Calculated properties

BaPbNb2O6 (P4/mmm) | DFT-LDA | formation energy: -2.9 eV/atom
Al<sub>8</sub>Se<sub>5</sub>S<sub>3</sub> (P3m1, no. 156) | PBE+D3 (remark: doubtful: it includes the strain energy of another functional's geometry) | formation energy: -0.8 eV/atom
HfZrO<sub>4</sub> (I-4m2, no. 119) | DFT (PBEsol) | formation energy: -3.6 eV/atom
Sn<sub>2</sub>GeSi (P3m1, no. 156) | DFT (PBEsol) | formation energy: 0.1 eV/atom
IrPtGe<sub>2</sub> (Pmc2<sub>1</sub>, no. 26) | DFT (PBE) | formation energy: -0.4 eV/atom
Mn<sub>3</sub>Fe<sub>3</sub>Pb<sub>2</sub> (P-6m2, no. 187) | r2SCAN meta-GGA (remark: doubtful: it includes the strain energy of another functional's geometry) | formation energy: 0.4 eV/atom
WV<sub>3</sub>O<sub>8</sub> (Pmmm, no. 47) | DFT (PBE) | formation energy: -2.3 eV/atom
SrAgSeF (P4/nmm, no. 129) | PET-MAD-S 1.6 (machine-learned potential) | formation energy: -2.3 eV/atom
NbW<sub>3</sub>Se<sub>8</sub> (P-6m2, no. 187) | DFT-LDA (remark: doubtful: it includes the strain energy of another functional's geometry) | formation energy: -0.6 eV/atom
Hf<sub>2</sub>Ti<sub>4</sub>C<sub>3</sub>N<sub>3</sub> (Cm, no. 8) | r2SCAN meta-GGA | formation energy: -1.5 eV/atom
Fe<sub>2</sub>CoCu (Pmmm, no. 47) | PET-OMat-S (machine-learned potential) | formation energy: 0.1 eV/atom
WP (P6<sub>3</sub>mc, no. 186) | DFT (PBEsol) | formation energy: 0.1 eV/atom
TiCu (R-3m, no. 166) | DFT (PBE) (remark: doubtful: it includes the strain energy of another functional's geometry) | formation energy: 0.1 eV/atom [expt.: TiCu (P4/nmm): formation enthalpy = -22.25 kJ/mol (calorimetry)]
AgMn3F7 (Imma) | PBE+U | formation energy: -2.6 eV/atom
Ir2Cu (P4/mmm) | r2SCAN meta-GGA (remark: doubtful: it includes the strain energy of another functional's geometry) | formation energy: 0.9 eV/atom
TiSeTe (P-6m2, no. 187) | optB88-vdW | formation energy: -0.9 eV/atom